Computed values

When Mo8FeW intermetallic (P-1, No. 2) is calculated with PET-OMat-S (machine-learned potential) (remark: not the ground state), the lowest Γ-point phonon frequency excluding acoustic modes (imaginary reported as negative) is 131.4 cm^-1.

When Ca2As2O7 (calcium pyroarsenate) (C2/m, No. 12) (keeping the Ca2Ta2O7 lattice) is calculated with GW (G0W0@HSE06), the theoretical E_gap is 6.43 eV.

When NiPt5Cu4Ga2 (C2/m) is calculated with DFT-PBEsol, the bulk modulus is 216 GPa.

We ran r2SCAN+D3(BJ)-ATM on LiAgTa2O6 (R3) and found that its heat of formation is -2.58 eV/atom.

When BiIn2Pt4SbTi4 (I-4, No. 82) (uniaxially strained by +1.5% along [110]) is calculated with DFT-PBEsol, the lowest Γ-point phonon frequency excluding acoustic modes (imaginary reported as negative) is 71.75 cm^-1.

We ran PET-MAD-S 1.6 (machine-learned potential) on lanthanum silver arsenide (LaAgAs) (P63/mmc, No. 194) (remark: without LO-TO splitting) and found that its highest-frequency Γ mode without LO–TO splitting is 170 cm^-1.

When Ag2CuAl intermetallic (P4mm, No. 99) is calculated with HISS, the theoretical E_gap is 0.00 eV.

When HfZrMo2 intermetallic (Fm-3m, No. 225) is calculated with DFT-PBEsol, the intraband plasma frequency ω_p (isotropic average) is 8.414 eV, the ρ_0λ averaged over transport directions is 3.901 10⁻¹⁶ Ω m², the VRH Poisson's ratio is 0.419, the longitudinal sound velocity v_l (polycrystalline) is 4.368 km s⁻¹, the S-wave velocity of the polycrystalline material is 1.633 km s⁻¹ and the Θ_D (elastic) is 211.2 K.

We ran SevenNet-0 (machine-learned potential) on Hf2AgNi intermetallic (Amm2, No. 38) and found that its lowest Γ-point phonon frequency excluding acoustic modes (imaginary reported as negative) is 76.18 cm^-1.

We ran HSE06+BSE on beryllium zinc sulfide (BeZnS2) (P-4m2, No. 115) (uniaxially strained by -1.5% along [001]) and found that its RI at 589 nm (incl. excitons) is 2.582.

When MgGa4 intermetallic (I4/m, No. 87) is calculated with DFT-PBEsol, the mean atomic volume is 17.9 Å^3/atom.

We ran DFT-r2SCAN on tin silicide (SnSi5) (Imm2, No. 44) and found that its theoretical E_gap is 0.49 eV.

When In2O3 (C2/m) (+3% uniaxial strain along [100]) is calculated with DFT-HSE06, the theoretical minimum direct energy gap is 2.284 eV, the strain-induced change in total energy is -1.180 meV atom⁻¹ and the uniaxial tensile stress (negative in compression) is -0.614 GPa. As measured, unstrained In2O3 (bixbyite, Ia-3) has a band gap of 2.9 eV (direct).

When Sc2NiTl intermetallic (P4/mmm, No. 123) is calculated with DFT-PBEsol (remark: without LO-TO splitting), the highest-frequency Γ mode without LO–TO splitting is 257 cm^-1.

When monoclinic silver carbonate (2.5 GPa) is calculated with DFT-HSE06, the lowest Γ-point phonon frequency excluding acoustic modes (imaginary reported as negative) is 16.63 cm^-1.

We ran r2SCAN+rVV10 on hafnium oxide (Hf4O) (Pm-3m, No. 221) and found that its mean atomic volume is 17.9 Å^3/atom.

When W2RuPt intermetallic (P4/mmm, No. 123) is calculated with MS-B86bl, the mean atomic volume is 14.8 Å^3/atom.

We ran DFT-PBEsol on φ-AgIn2 (I4/mcm) (-1% biaxial strain in the (001) plane) and found that its mean atomic volume is 21.5 Å^3/atom. As measured, unstrained AgIn2 (I4/mcm) has a volume of 22.17 Å³/atom (diffraction).

When Li4Rb4Se3Te (I4mm, No. 107) is calculated with DFT-PBEsol, the orientationally averaged effective hole mass (harmonic average) is 0.846 m0, the polycrystalline shear modulus in the Voigt-Reuss-Hill approximation is 13.24 GPa, the E_Hill is 33.08 GPa, the max. Γ phonon freq. (computed cell) is 363.4 cm^-1, the RbLiTe–RbLiSe mixing energy (P4/nmm endmembers as reference) is 9.726 meV atom⁻¹ and the VRH Poisson's ratio is 0.249.

When yttrium indium sulfide (YInS3) (Cmc21, No. 36) is calculated with HSE06+D3(BJ), the bulk modulus is 42 GPa.

When Ba3Br5SbSr (Imm2, No. 44) is calculated with PET-OMat-S+D3(BJ) (machine-learned potential), the mean atomic volume is 39.9 Å^3/atom.

We ran PET-OMAD-S (machine-learned potential) on cadmium mercury telluride (CdHgTe2) (P3m1, No. 156) and found that its heat of formation is -0.25 eV/atom.

When yttrium bismuth vanadium oxide (YBiV2O8) (I-4m2, No. 119) is calculated with PET-OMAD-S (machine-learned potential), the mean atomic volume is 13.7 Å^3/atom.

We ran DFT-PBEsol on CdHg2Mn2O5 (R3m) and found that its heat of formation is -0.82 eV/atom.

We ran LAK on Sc2HfNbGe2 (P-4m2) and found that its density of electronic states g(E) within roughly 0.2 eV on either side of the Fermi level is 0.632 states/eV per atom.

We ran AM05+U on gadolinium scandium oxide (Gd3ScO) (Pm-3m, No. 221) (1.5 GPa) (remark: not the ground state) and found that its magnetic moment is 4.43 μ_B/atom.

When chalcopyrite AgGaS2 (I-42d) (-0.75% uniaxial strain along [001]) is calculated with PET-MAD-S 1.6 (machine-learned potential), the lowest Γ-point phonon frequency excluding acoustic modes (imaginary reported as negative) is 39.56 cm^-1.

We ran PET-OMAD-S (machine-learned potential) on copper silicide (Cu3Si2) (R-3m, No. 166) and found that its heat of formation is 0.02 eV/atom.

When lithium copper phosphide (Li2CuP) (F-43m, No. 216) (keeping the Li2CuAs lattice) is calculated with DFT-r2SCAN, the theoretical minimum direct energy gap is 1.334 eV.

When ScRh3B2 (P6/mmm) is calculated with PBEsol+DMFT, the theoretical E_gap is 0.00 eV.

We ran DFT-HSE06 on V2CN (Amm2) and found that its Θ_D (elastic) is 814.1 K.

When Mn3Ge (I4/mmm) (-0.5% biaxial strain in the (100) plane) is calculated with DFT (LDA) (remark: not the ground state), the magnetic moment is 1.05 μ_B/atom. In experiments on unstrained Mn3Ge (D0_22, I4/mmm), the saturation moment per atom is 0.23 μB (298 K, composition Mn3.4Ge).